1. wurtzite TeZn (P63mc, No. 186): DD-r²SCANH computed smallest direct gap 2.469 eV [expt.: TeZn (P63mc): band gap 2.3 eV (nanostructure, micro-photoluminescence of single nanowires at room temperature)]
2. Ca2Sn3O8 (calcium tin oxide) (C2/m, No. 12), under uniaxial strain of +2% in the [010] direction: AM05 computed smallest direct gap 2.884 eV
3. delafossite CuO2Sc (R-3m, No. 166), under uniaxial strain of -2.4% in the [1-100] direction: r²SCAN+D3(BJ)-ATM computed smallest direct gap 2.428 eV [expt.: unstrained CuO2Sc (3-layer polytype, R-3m): optical gap 3.88 eV (powder, UV-vis absorption spectra)]
4. MgZn2SSe2 (P3m1): TASK computed smallest direct gap 1.804 eV
5. RbNaBe2P2 (rubidium sodium beryllium phosphide) (P4mm, No. 99): DD-RSH-CAM computed smallest direct gap 1.677 eV
6. ordered Sr0.5Ca0.5O2 (C2, No. 5), under biaxial strain of -1.5% in the (001) plane: PBE0 computed smallest direct gap 6.327 eV
7. AsNOTh2 (P3m1, No. 156), under biaxial strain of +1.5% in the (0001) plane: PBE0 computed smallest direct gap 2.541 eV
8. BeHgCdSe3 (beryllium mercury cadmium selenide) (Imm2, No. 44): LMBJ computed smallest direct gap 1.455 eV
9. O9Si4Sn (C2, No. 5): WC computed smallest direct gap 3.464 eV
10. Br5CdClRbY (P1, No. 1): AM05 computed smallest direct gap 3.340 eV
11. AgAlSe2 (silver aluminum selenide) (P63/mmc, No. 194): DFT-PBEsol computed smallest direct gap 1.037 eV [expt.: AgAlSe2 (I-42d): band gap 2.7 eV (powder, diffuse reflectance)]
12. MgHg2Zn5S8 (magnesium mercury zinc sulfide) (P3m1, No. 156): DFT-HSE06 computed smallest direct gap 1.721 eV
13. layered LiNbO2, (10-10) biaxial strain, ε_∥ = +2%, ε_⊥ = 0: DFT-HSE06 computed smallest direct gap 2.262 eV, energy relative to the unstrained cell 8.994 meV/atom, mean in-plane stress, positive in tension 7.305 GPa
14. S5SeSnTi2 (P3m1, No. 156): HSE06+D3(BJ) computed smallest direct gap 0.600 eV
15. In3Al2N5 (R3m): DD-r²SCANH computed smallest direct gap 1.547 eV [expt.: Al0.40In0.60N (alloy, P63mc): optical gap 2.3 eV (film, 298 K, apparent gap, high residual carrier concentration, optical transmittance)]
16. MgGa2O4 (magnesium gallium oxide) (Cmcm, No. 63), fixed MgAl2O4 cell: AM05 computed smallest direct gap 4.035 eV